Calculations on W2Re4CN (No. 187) with DFT-PBEsol yield a ΔEf of -0.18 eV/atom.
Calculations on Li3Ni7TiO11 (No. 1) with DFT-r2SCAN yield a compression modulus of 175 GPa.
Calculations on Ag3Al5Se9 (P21/c) with DFT-HSE06 yield a theoretical direct gap Eg^dir of 2.60 eV.
With r2SCAN+U, we obtain for SrMn(CO3)2 (R32) a maximum on-site magnetic moment of 4.29 μB, a μ0M of 0.00 T and a ferromagnetic stabilization energy relative to the lowest competing magnetic order of -1 meV per magnetic atom.
Calculations on Tl2Ta2Si3O12 (No. 198) (temperature: 300) with DFT-PBEsol yield a c-axis lattice thermal conductivity at 300 K (BTE, PBEsol) of 0.72 W/m-K.
With HSEsol, we obtain for Se3S (No. 152) a theoretical energy gap of 2.06 eV.
Calculations on Gd2MoO6 (No. 15) with r2SCAN, with HSE06's ε∞ yield a static relative permittivity of 17.9.
Calculations on TiV2C3 (Immm) with DFT-r2SCAN yield a ΔEf of -0.68 eV/atom.
Calculations on SrCu2Al2Si (No. 65) with DFT-PBEsol yield a volume of 16.9 Å³ per atom.
Calculations on Sn2S (Imma) with DFT-r2SCAN yield a theoretical energy gap of 0.00 eV.
Calculations on CaAs2O6 (P-31m) with DFT-r2SCAN yield a net magnetization of 0.00 μB per atom.
With DFT-r2SCAN, we obtain for LiIr2SnSi2 (P63/mmc) a volume of 14.9 Å³ per atom.
With rev-vdW-DF2, we obtain for BaCa2Bi3 (No. 189) a net magnetization of 0.00 μB per atom.
Calculations on Mo3O6F2 (No. 10) with DFT-r2SCAN yield a ΔEf of -2.21 eV/atom.
With r2SCAN+rVV10, we obtain for NaLiHgGeSe4 (No. 82) a ΔEf of -0.73 eV/atom.
With DFT-r2SCAN, we obtain for NaCuIn2Te4 (No. 121) a r2SCAN electronic dielectric constant of 9.28.
With DFT-r2SCAN, we obtain for YNiH3 (No. 63) a ΔEf of -0.57 eV/atom.
With DFT-r2SCAN, we obtain for TiNb (Cmmm) a net magnetization of 0.57 μB per atom.
With DFT-r2SCAN, we obtain for MgCo2Ti9I6 (No. 25) a volume of 27.3 Å³ per atom.
Calculations on Mg2Ni9Ge8 (No. 162) with DFT-r2SCAN yield a ΔE vs. competing phases of 34 meV atom⁻¹ and a N(EF) of 0.28 per eV per atom.
With DFT-r2SCAN, we obtain for cubic perovskite SrCoO3 (Pm-3m) a net magnetization of 0.57 μB per atom. In experiments on it, the net moment is 0.5 μB/atom (on a bulk sample).
With DFT-HSE06, we obtain for BiCd2BF4 (No. 82) a theoretical energy gap of 1.52 eV.
With DFT-r2SCAN, we obtain for LiSr6Al6SbO18 (No. 148) a mass density of 4.14 g cm⁻³, a ΔE vs. competing phases of 48 meV atom⁻¹ and an E_coh of 5.77 eV/atom.
With revTPSS, we obtain for L21 Mn2TiAl a ΔEf of -0.34 eV/atom.
With DFT-r2SCAN, we obtain for Ni3InN (Pm-3m) a net magnetization of 0.00 μB per atom.
Calculations on Y2Te3 (Cmcm) with optB86b-vdW yield a net magnetization of 0.00 μB per atom.
With DFT-HSE06, we obtain for Gd2CoIrB4 (No. 31) a theoretical energy gap of 0.28 eV.
Calculations on chalcopyrite ZnSiSb2 with HSEsol yield a theoretical energy gap of 1.16 eV.
Calculations on the (311) Ba2CdTaO6 surface (No. 225) with r2SCAN+D3 yield an E_surf of 1.13 J/m^2.
With DFT-PBEsol, we obtain for ScZrN2 (No. 166) a net magnetization of 0.00 μB per atom.
Calculations on MnOs3B8 (P63/mmc) with DFT-PBEsol yield a resistivity of a square wire of width 8 nm at 300 K of 12.7 μΩ·cm.
With Boltzmann equation in r2SCAN, we obtain for Rb2CdZn4As4 (Cmcm) (temperature: 300) a κl,avg (300 K, phonon BTE, r2SCAN) of 1.30 W/m-K, a lowest directional κL at 300 K (r2SCAN, phonon BTE) of 1.05 W/m-K, a ratio of κL in the most conductive direction to that in the least conductive at 300 K (Boltzmann transport, r²SCAN) of 1.40, a r2SCAN average phonon linewidth-to-frequency ratio at 300 K of 4.5 % and a proportion of the phonon thermal conductivity due to interband tunnelling at 300 K in r2SCAN of 18 %.